Calculated properties

formula	symmetry	system	theory	cell volume per atom [Å³ per atom]	experiment
BaSb2Te4	Pnma	-	HSEsol	34.2	-
Sc2SnGe	P21/m	-	r2SCAN	21.4	-
In2N	P42/nmc	-	r2SCAN	18.9	-
ScMgCF	P6_3mc	-	r2SCAN	13.7	-
CoMn2O5(OH)	Pmn2_1	-	r2SCAN	8.2	-
niobium vanadium oxide NbV7O8	I-42m	-	HSE06	10.0	-
cesium titanium oxide Cs45Ti3O28	R3	-	r2SCAN+U	33.8	-
Ta3Mo3C	Fd-3m	-	r2SCAN	15.3	-
hafnium titanium selenide HfTiSe3	Pnma	-	r2SCAN+rVV10	22.0	-
Pa2GeTe	R-3m	-	r2SCAN+rVV10	26.5	-
thulium scandium oxide TmSc3O6	Pnma	-	r2SCAN	11.9	-
(NH4)2K3Al4TaF22	P1	-	HSE06	12.1	-
Ca4Y4Mn2Fe3Zr3O24	Cc	-	r2SCAN	11.8	-
Ti2VCo3H5	P4/nmm	-	r2SCAN	8.2	-
Mn2Zn3Sb4	Pm	-	r2SCAN+rVV10	22.3	-
molybdenum manganese aluminum arsenide MoMn3AlAs4	P2_1/m	-	r2SCAN+rVV10	17.3	-
K3TiMnFeAs4	Aem2	-	r2SCAN+rVV10	27.9	-
SrMnWO6	P2/c	-	r2SCAN+U	13.5	-
chalcopyrite CdSiAs2	I-42d	-	r2SCAN	23.9	-
SiO2	P63/mmc	-	r2SCAN+rVV10	9.1	SiO2 (P3221): volume = 12.58 Å³/atom (298 K, diffraction)
calcium hafnium oxide CaHfO	P4/nmm	-	r2SCAN	17.1	-
strontium silicide Sr2Si	C2/m	spin polarisation off	r2SCAN	36.5	Sr2Si (Pnma): volume = 33.35 Å³/atom (diffraction)
AsTeCl	P6_3mc	-	r2SCAN+rVV10	27.0	-
BiCoGeO5	P2_1/c	-	r2SCAN+U+rVV10	11.6	-